Computed values

At the r2SCAN+SOC level, the chromium nitride CrN in P6̄2m, no. 189 shows a density of states within about 0.2 eV of the Fermi energy of 0.418 states/eV per atom, a highest spin magnetic moment among all atomic sites of 1.485 Bohr magnetons and a largest magnitude of the atomic orbital moment μ_L of 0.019 Bohr magnetons. Experiment gives CrN (orthorhombic antiferromagnetic, Pnma) an ordered moment of 2.36 μB (for Cr, neutron diffraction).
According to r2SCAN, Sc3NiCu2 in P4/mmm (on the lattice of Sc3NiZn2) has a density of states within about 0.2 eV of the Fermi energy of 0.707 states/eV per atom, a ħω_p (directional average) of 5.150 eV, an in-plane Drude plasma frequency of 5.536 eV, a bare c-axis plasma frequency ω_p,c of 4.273 eV, a direction-averaged resistivity scaling figure of merit (ρ_0λ) of 9.639 10⁻¹⁶ Ω m² and a basal-plane ρλ of 8.672 10⁻¹⁶ Ω m².
According to PBEsol, intermetallic TaAu in P4/mmm, no. 123 has a density of states within about 0.2 eV of the Fermi energy of 0.691 states/eV per atom and an average v_F of 6.150 10⁵ m/s.
According to r2SCAN, intermetallic Ti₂Ni in I4/mmm, no. 139 (in the Ti₂Au lattice) has a density of states within about 0.2 eV of the Fermi energy of 0.989 states/eV per atom, an average v_F of 2.912 10⁵ m/s, a ħω_p (directional average) of 4.071 eV, an in-plane Drude plasma frequency of 3.937 eV, a bare c-axis plasma frequency ω_p,c of 4.328 eV and a direction-averaged resistivity scaling figure of merit (ρ_0λ) of 10.61 10⁻¹⁶ Ω m².
At the r2SCAN level, BaIrF6 in R-3m (+1.5% biaxial strain in the (11-20) plane) shows a density of states within about 0.2 eV of the Fermi energy of 0.709 states/eV per atom and a spin polarization near the Fermi level of -99.95 %.
According to HSE06, intermetallic PtAu₂Cu₄ in I4/mmm, no. 139 has a density of states within about 0.2 eV of the Fermi energy of 0.226 states/eV per atom.
At the HISS+SOC level, intermetallic HfTaIn₄ in P4/mmm, no. 123 (+1% (001) biaxial strain) shows a density of states within about 0.2 eV of the Fermi energy of 0.397 states/eV per atom, a total energy per atom referenced to zero strain of 3.020 meV per atom and an average in-plane stress (tensile positive) of 1.865 GPa.
At the OFR2 level, ordered Ta₀.₆Nb₀.₄N in P6̄m2, no. 187 shows a density of states within about 0.2 eV of the Fermi energy of 0.055 states/eV per atom.
At the vdW-DF level, intermetallic CaMgAu₂ in P4/mmm, no. 123 (sheared by +2.4% between the [100] and [001] axes) shows a density of states within about 0.2 eV of the Fermi energy of 0.410 states/eV per atom, an average v_F of 8.129 10⁵ m/s, a total energy per atom referenced to zero strain of 1.069 meV per atom and a stress in shear of 0.683 GPa.
According to LDA, ScZrGe4 in F-43m has a density of states within about 0.2 eV of the Fermi energy of 0.836 states/eV per atom.
At the HSE06 level, intermetallic TiCr₂Mn in F4̄3m, no. 216 shows a density of states within about 0.2 eV of the Fermi energy of 0.676 states/eV per atom and an average v_F of 4.440 10⁵ m/s.
At the r2SCAN+rVV10 level, Cr₂LaSi₂C in P4/mmm, no. 123 (-1% axial strain in the [001] direction) shows a density of states within about 0.2 eV of the Fermi energy of 0.552 states/eV per atom, a total energy per atom referenced to zero strain of 1.220 meV per atom and a tension-positive uniaxial stress of -2.776 GPa.
According to PBEsol, W2N in Pmmn has a density of states within about 0.2 eV of the Fermi energy of 0.325 states/eV per atom, a ħω_p (directional average) of 4.478 eV and a direction-averaged resistivity scaling figure of merit (ρ_0λ) of 13.62 10⁻¹⁶ Ω m².
According to HSE06, intermetallic YV₂Ga₂ in I4/mmm, no. 139 (pressurized to 20 GPa) has a density of states within about 0.2 eV of the Fermi energy of 0.616 states/eV per atom.
According to LDA, GaB4P4Sb in Imm2 has a density of states within about 0.2 eV of the Fermi energy of 0.036 states/eV per atom.
At the vdW-DF3-opt2 level, SnHgAu₂S₃Te in Cm, no. 8 shows a density of states within about 0.2 eV of the Fermi energy of 0.122 states/eV per atom.
At the optB88-vdW level, HfTa2Nb2 in C2/m (on the lattice of TiTa2Nb2) shows a density of states within about 0.2 eV of the Fermi energy of 1.438 states/eV per atom.
At the PBEsol level, BaGeN in R3̄m, no. 166 shows a density of states within about 0.2 eV of the Fermi energy of 1.009 states/eV per atom, a ħω_p (directional average) of 2.340 eV, an in-plane Drude plasma frequency of 2.360 eV, a bare c-axis plasma frequency ω_p,c of 2.300 eV, a direction-averaged resistivity scaling figure of merit (ρ_0λ) of 20.77 10⁻¹⁶ Ω m² and a basal-plane ρλ of 22.21 10⁻¹⁶ Ω m².
At the r2SCAN-L level, intermetallic Lu₂IrNi₃ in R3̄m, no. 166 shows a density of states within about 0.2 eV of the Fermi energy of 0.907 states/eV per atom.
According to HISS, ordered AuBr₁.₅Cl₀.₅ in Pm, no. 6 (pressurized to 2 GPa) (remark: doubtful: the run may have ended in a false, metastable or unconverged electronic or spin state) has a density of states within about 0.2 eV of the Fermi energy of 0.599 states/eV per atom.
At the LDA (VWN) level, IrPtAl2 in Cmme shows a density of states within about 0.2 eV of the Fermi energy of 0.456 states/eV per atom.
According to optB88-vdW, the magnesium nickel sulfide MgNi₃S₄ in P4̄3m, no. 215 (in the MnNi₃S₄ lattice) has a density of states within about 0.2 eV of the Fermi energy of 0.870 states/eV per atom.
At the r2SCAN level, the dysprosium ruthenium silicide DyRuSi₃ in I4mm, no. 107 (remark: doubtful) shows a density of states within about 0.2 eV of the Fermi energy of 0.955 states/eV per atom.
According to r2SCAN+SOC, intermetallic PdPt₅Ag₂ in Immm, no. 71 (+1.6% axial strain in the [001] direction) has a density of states within about 0.2 eV of the Fermi energy of 0.856 states/eV per atom.
According to r2SCAN+SOC, intermetallic ZrIrIn₅ in P4/mmm, no. 123 has a density of states within about 0.2 eV of the Fermi energy of 0.421 states/eV per atom.
According to vdW-DF-cx, the calcium palladium gold phosphide Ca₂PdAuP₂ in P6̄m2, no. 187 has a density of states within about 0.2 eV of the Fermi energy of 0.306 states/eV per atom.
According to r2SCAN+SOC, the lutetium zirconium nitride Lu₂ZrN₃ in P3̄m1, no. 164 has a density of states within about 0.2 eV of the Fermi energy of 0.166 states/eV per atom.
According to PBEsol, intermetallic Mg₃Ca in Pm3̄m, no. 221 has a density of states within about 0.2 eV of the Fermi energy of 0.622 states/eV per atom, an average v_F of 7.196 10⁵ m/s, a ħω_p (directional average) of 6.285 eV and a direction-averaged resistivity scaling figure of merit (ρ_0λ) of 10.09 10⁻¹⁶ Ω m².
According to OFR2, Hf2Nb2In in I4/mmm has a density of states within about 0.2 eV of the Fermi energy of 0.870 states/eV per atom.
According to HISS, the titanium molybdenum silicide Ti₃Mo₃Si₄ in Amm2, no. 38 has a density of states within about 0.2 eV of the Fermi energy of 0.461 states/eV per atom.
At the LDA level, the barium arsenide BaAs in C2/m, no. 12 shows a density of states within about 0.2 eV of the Fermi energy of 0.156 states/eV per atom and an average v_F of 2.371 10⁵ m/s.
According to revTPSS, intermetallic CaLaPdAg in F4̄3m, no. 216 has a density of states within about 0.2 eV of the Fermi energy of 0.642 states/eV per atom and an average v_F of 5.282 10⁵ m/s.